Computed values

the RPA on the volume (on r²SCAN's orbitals) run on Rb2KAlO3 [C2/m] finished: V_RPA = 18.58 Å³/atom
r²SCAN+rVV10 run on chalcopyrite GaCuS2 finished: volume = 18 Å³/atom [experiment: volume 18.75 Å³/atom (diffraction)]
r²SCAN+U run on CrMn5O8 [C2/m, monoclinic] finished: mass density = 4.85 g/cm^3, decomposition energy ΔE_d (compound minus competing phases) = 12 meV per atom
the RPA on formation and cohesion (on r²SCAN's orbitals) run on cubic AlF3 finished: cohesive energy E_coh from ACFDT-RPA = 5.19 eV per atom, RPA energy of formation ΔE_f = -3.84 eV per atom [experiment: AlF3 (R-3c): cohesive energy 2067.5 kJ/mol (298 K, enthalpy of atomisation at 298.15 K); AlF3 (hexagonal, R-3c): formation enthalpy -1504.1 kJ/mol (298 K)]
HSEsol run on BiInTe2 [R-3m] finished: volume = 32 Å³/atom
r²SCAN+rVV10 run on (201)-oriented FeBeTe2 surface [P-4m2, tetragonal] (remark: may be polar) finished: surface formation energy = 0.6 J m⁻²
r²SCAN+U+rVV10 run on VGa2O4 [Imma, orthorhombic] finished: net magnetization = 0.0 μB per atom
DFT-r2SCAN run on NbLuSr2O6 [P2_1/c, monoclinic] finished: mass density = 6.48 g/cm^3, decomposition energy ΔE_d (compound minus competing phases) = -46 meV per atom, crystal binding energy relative to isolated atoms = 6.51 eV per atom
DFT-r2SCAN run on LiCo4As12 [Im-3] finished: heat of formation = -0.3 eV per atom
DFT-r2SCAN run on RuTc [P-6m2, hexagonal] finished: K_0 = 334 GPa
revTPSS run on D023 Al3Hf finished: heat of formation = -0.4 eV per atom [experiment: formation enthalpy -148 kJ/mol (powder, 300 K, high-temperature direct drop calorimetry)]
r²SCAN+rVV10 run on Dy5Pb3N [P63/mcm], (10-12) surface finished: work function Φ = 3.2 eV
DFT-r2SCAN run on (101)-oriented Al2CoMn surface [I4/mmm, tetragonal] finished: work function Φ = 3.8 eV
DFT-r2SCAN run on (102)-oriented Cu3AsTe4 surface [I-42m, tetragonal] finished: work function Φ = 5.1 eV
r²SCAN+rVV10 run on gamma-V2Pb3O8 finished: mass density = 7.61 g/cm^3, decomposition energy ΔE_d (compound minus competing phases) = 15 meV per atom, crystal binding energy relative to isolated atoms = 5.32 eV per atom
DFT-r2SCAN run on CrNbGe [P-62m, hexagonal] finished: volume = 16 Å³/atom
r²SCAN+U run on V2Mo2O11 [R-3m] finished: computed E_gap = 1.0 eV
DFT-r2SCAN run on MnNi2 [P4/mmm] finished: heat of formation = -0.2 eV per atom
r²SCAN+U with spin-orbit coupling run on FeTlO3 [Pnma, orthorhombic] finished: canting angle = 0.58 °, weak moment m_WFM per magnetic atom = 0.047 μ_B
DFT-r2SCAN run on RhZr3O [Cmcm, orthorhombic] finished: volume = 17 Å³/atom
DFT-r2SCAN run on PbCaN2 [P-4m2, tetragonal], no spin finished: K_0 = 93 GPa
DFT-HSE06 run on CrLiGeO4 [Imma, orthorhombic] finished: maximum local moment m_max = 2.45 μ_B, μ_0M_s = 0.00 T, lowest energy among non-FM spin configurations, referenced to FM = -15 meV per magnetic atom
DFT-r2SCAN run on (221)-oriented Ir3Cr surface [Pm-3m, cubic] finished: work function Φ = 4.8 eV
r²SCAN+rVV10 run on Sn5Se6 [C2/m] finished: heat of formation = -0.4 eV per atom